Computed values

Hf2SeTe3 [Pm] was studied in PW91, where its V/N equals 31 A^3/atom.
Measurements on C (Fd-3m) find a volume of 5.67 Å³/atom (323 K, diffraction). bct carbon [I4/mmm] was studied in GFN1-xTB (tight binding), where its V/N equals 6 A^3/atom.
A sheet of Mo2ReS3Se3 (+0.75% biaxial strain in its plane) was studied in LDA+SOC (remark: doubtful: the average over energy may be far from the value at the Fermi level itself, and can even change the other way), where its DOS within ~0.2 eV of EF equals 0.491 states/eV per atom.
Within DFT (PBEsol), Al2 As3 In2 P1 [Pm] is found to have a bulk modulus B0 of 66 GPa.